DFT results

Mg5Ga6O14 [Cmc2_1, orthorhombic] / r²SCAN / volume 12.3 Å³/atom
Sc2TeS2 [Immm], (011) surface / r²SCAN / ionization energy 5.78 eV
Li3Hf7Ir7Cu3Ga3Sb4 [R3] / r²SCAN / bulk modulus 145 GPa
La3Tl2 [P4/mbm, tetragonal] / r²SCAN / energy of formation -0.46 eV/atom
K6Ba2SrTe6 [R-3, rhombohedral] / r2SCAN+rVV10 / net moment 0.00 μB/atom
CuV2O6 [Pbcn, orthorhombic] / r2SCAN+U+rVV10 / volume 9.9 Å³/atom
Li17MnN6 [Immm, orthorhombic] / r²SCAN / density 1.61 g/cm³ / energy above competing phases 41 meV/atom / cohesive energy 2.89 eV/atom
Nb8O (011) surface [Fmmm, orthorhombic] / r²SCAN / work function 3.71 eV
Li15MnO8 [Pm] / HSE06 / calculated band gap 2.65 eV
GeSi5C6 [P31m, trigonal], B atom occupying a C lattice site / r2SCAN+rVV10, against HSE06's band edges / defect's acceptor level, above the valence-band top 0.57 eV / defect's deepest level, from the nearer band edge 0.57 eV
RuInSi2P5 (001) surface [P1, triclinic] / r²SCAN (remark: may be polar) / surface energy 1.14 J/m2
Ag16FeAl7B8O32 [P1] / r²SCAN / shear modulus 45 GPa / Young's modulus 122 GPa
TaPt6Cu2 [P-31m, trigonal] / r²SCAN / shear modulus 68 GPa / Young's modulus 185 GPa
Pa2ZrN3 [P63/mmc] / r²SCAN / net moment 0.00 μB/atom
A15 V3Sb [Pm-3n] / PBEsol / shear modulus 88 GPa / Young's modulus 228 GPa
VSb2 [I4/mcm, tetragonal], spin-unpolarized / r²SCAN / volume 20.1 Å³/atom; vs experiment: VSb2 (I4/mcm): volume 20.18 Å³/atom (293 K, diffraction)
GaVSi7O18 [P1, triclinic] / HSE06 / calculated band gap with spin-orbit coupling 4.81 eV
Co2OsGe4Te2 [P2_1/c, monoclinic] / r²SCAN / volume 18.5 Å³/atom
Hf3H2S2 [I4_1/acd, tetragonal] / r²SCAN / shear modulus 48 GPa / Young's modulus 128 GPa
Ti2W2Au2C3 [P-3m1, trigonal] / r²SCAN / volume 12.5 Å³/atom
CuAlO(AsO4) [P2_1/m, monoclinic] / r2SCAN+U+rVV10 / calculated least direct gap 2.58 eV
Ti3WAl2 [P-3m1, trigonal] / r²SCAN / energy of formation -0.38 eV/atom
SrAu2TiO4 [C2/c, monoclinic] / the study of doping limits (r2SCAN, against HSE06's band edges) / n-type doping limit below the conduction-band bottom 2.34 eV
PbNi3O4 [P4/nmm, tetragonal] / r2SCAN+U / bulk modulus 72 GPa
TiVO3 [R-3, rhombohedral] / r²SCAN / density 4.74 g/cm³ / energy above competing phases -29 meV/atom / cohesive energy 6.56 eV/atom
SrWO4 [Cmc21] / r²SCAN / density 6.89 g/cm³ / energy above competing phases 99 meV/atom / cohesive energy 6.31 eV/atom; vs experiment: SrWO4 (scheelite, I41/a): density 6.35 g/cm³ (calculated from X-ray cell)
Na8GdGa6Ge5O24(CH4)(BH4) [P2, monoclinic] / HSE06 / calculated least direct gap 4.48 eV
Mg4CdV3F16 [Imm2, orthorhombic] / r2SCAN+U / calculated least direct gap 1.96 eV / calculated band gap with spin-orbit coupling 1.96 eV
Bi6As10O23 [P1, triclinic] / r2SCAN+rVV10 / energy above competing phases 44 meV/atom
CdSn4S8 [F-43m, cubic] / r2SCAN+U / volume 24.3 Å³/atom
orthorhombic-I HfO2 [Pbca] / a search for hops corrected in HSE06 (with a learned potential, which alone relaxed some or all structures) / migration barrier for interstitial Cu along the easiest path, by HSE06 1.24 eV
BaLu2Hf4S12 [Cmcm, orthorhombic] / r2SCAN+rVV10 / density 5.52 g/cm³ / energy above competing phases 17 meV/atom / cohesive energy 5.98 eV/atom